Task: estimate the r²SCAN+rVV10 result for Gd4GaSbS9 (Aea2).
Answer: spin moment per Gd atom 6.97 μB

Task: estimate the PBEsol, at 300 K with vibrations, on the crystal relaxed again in that result for rock-salt lithium chloride (Fm-3m, cubic).
Answer: volume 17.0 Å³/atom
When it is measured, the volume is 17.00 Å³/atom (diffraction).

Q: What does DD-RSH-CAM with spin-orbit coupling give for ZnSb2O6 (P42/mnm) (on the r2SCAN structure)?
A: The theoretical minimum direct band gap is 4.10 eV.
Measurements on it find a band gap of 3.31 eV (single crystal, 295 K, UV-vis absorption edge).

Q: What does PBEsol give for full-Heusler Ni2TiSn?
A: The formation energy per atom is -0.48 eV atom⁻¹.
When it is measured, the formation enthalpy is -187 kJ/mol (298 K, direct reaction calorimetry).

Q: What does optB88-vdW give for defect stannite HgIn2Te4?
A: The G (polycrystalline average) is 13.1 GPa, the Young's modulus of a randomly oriented polycrystal is 33.9 GPa, the isotropic transverse contraction ratio is 0.292, the elastic constant C11 is 39.0 GPa, the elastic constant C12 is 26.0 GPa and the elastic constant C13 is 20.1 GPa.
Experiment gives it a C11 of 43.1 GPa (defect stannite, single crystal, 77 K, ultrasonic), a C12 of 25.4 GPa (defect stannite, single crystal, 77 K or room temperature, ultrasonic pulse superposition) and a C13 of 21.8 GPa (defect stannite, single crystal, ultrasonic pulse superposition).

Q: What does r2SCAN give for YVO4 (I41/amd)?
A: The volume is 13.3 Å³/atom.
Experimentally, YVO4 (I41/amd) has a volume of 13.28 Å³/atom (diffraction).

Q: What does PBE give for NaAsS2 (P21/c)?
A: The theoretical E_gap is 1.32 eV.
As measured, it has a band gap of 2.23 eV.

Task: estimate the LAK result for bismuth selenide iodide (BiSeI) (Pnma, orthorhombic).
Answer: cell parameter a 9.202 Å, cell parameter along the b axis 4.362 Å and cell parameter along the c axis 11.132 Å
Experiment gives it a = 8.707, b = 4.22, c = 10.584 Å (on the paper's own axes).

Task: estimate the MS2 result for Ba2V4Te3O18 (C2/c).
Answer: theoretical E_gap 3.07 eV

Task: estimate the BEEF-vdW result for cubic CoSe2 (Pa-3).
Answer: formation energy per atom -0.21 eV atom⁻¹
Experiment gives CoSe2 (Pa-3) a formation enthalpy of -0.3645 eV/atom (298.15 K, selected mean of calorimetric and electrochemical cell values).

Q: What does rVV10 give for C14 HfAl2?
A: The volume is 17.3 Å³/atom.

Q: What does HSE06 give for pyrochlore yttrium dititanate?
A: The bulk modulus B is 207 GPa.
Experimentally, it has a bulk modulus of 204 GPa (high-pressure X-ray diffraction).

Task: estimate the r²SCAN+D4 result for rubidium tetrachlorocuprate(II) (Rb2CuCl4) (Cmce, orthorhombic).
Answer: volume 28.1 Å³/atom
As measured, Rb2CuCl4 (Cmce) has a volume of 28.70 Å³/atom (diffraction).

Task: estimate the HSE06 result for SrCd2Sb2 (P-3m1).
Answer: volume 30.8 Å³/atom
Experiment gives it a volume of 30.04 Å³/atom (diffraction).

Task: estimate the PBEsol result for orthorhombic GeS (Pnma) (on the r2SCAN+rVV10 structure) (remark: on the structure from r²SCAN+rVV10, of the electrons alone, at long wavelengths).
Answer: refractive index (RI) 3.52 and birefringence magnitude 0.102
When it is measured, the refractive index is 3.5 (single crystal, 298 K, zero-frequency limit, electronic part only).

Q: What does MACE-MPA-0 (a learned potential that was trained on PBE), at its own relaxed structure and not DFT's give for molybdenum(III) bromide (MoBr3) (Pmmn, orthorhombic) (remark: in space group P6_3/mcm)?
A: The formation energy per atom is -0.57 eV atom⁻¹.
As measured, MoBr3 (phase not stated) has a formation enthalpy of -283.7 kJ/mol, or -0.7351 eV/atom (298.15 K, equilibrium measurements).

Q: What does HSE06+D3 give for NaCl-type thorium nitride?
A: The cell parameter a is 5.093 Å.
In experiments on it, a = 5.159 Å (NaCl type, 298 K, melted in 1.5 atm N2, purest sample, Debye-Scherrer X-ray diffraction).

Task: estimate the vdW-DF-cx result for perovskite gadolinium manganite.
Answer: magnetic moment 0.60 μB per atom

Q: What does revTPSS give for cubic barium difluoride (Fm-3m, cubic) (remark: without LO-TO splitting)?
A: The ω_max(Γ) is 234 1/cm.
As measured, it has a highest zone-centre phonon of 240.9 cm⁻¹ (fluorite, single crystal, 300 K, Raman spectroscopy).

Q: What does OFR2 give for half-Heusler HfNiSn (F-43m)?
A: The volume is 18.4 Å³/atom.
As measured, it has a volume of 18.76 Å³/atom (diffraction).

Q: What does r²SCAN+rVV10 give for MnP-type palladium monogermanide?
A: The cell parameter a is 5.743 Å, the cell parameter along the b axis is 3.556 Å and the cell parameter along the c axis is 6.245 Å.
In the lab, it shows a = 5.782, b = 3.481, c = 6.259 Å (diffraction, on the paper's own axes).

Q: What does revPBE give for Na2MnGe2Se6 (I4/mcm, tetragonal)?
A: The volume is 29.6 Å³/atom.
In experiments on it, the volume is 26.19 Å³/atom (153 K, diffraction).

Task: estimate the PBEsol result for Ni3P (I-4).
Answer: volume 10.6 Å³/atom
Measurements on it find a volume of 10.98 Å³/atom (diffraction).

Task: estimate the HSE06 result for Ti4Ni2O (Fd-3m, cubic).
Answer: magnetic moment 0.51 μB per atom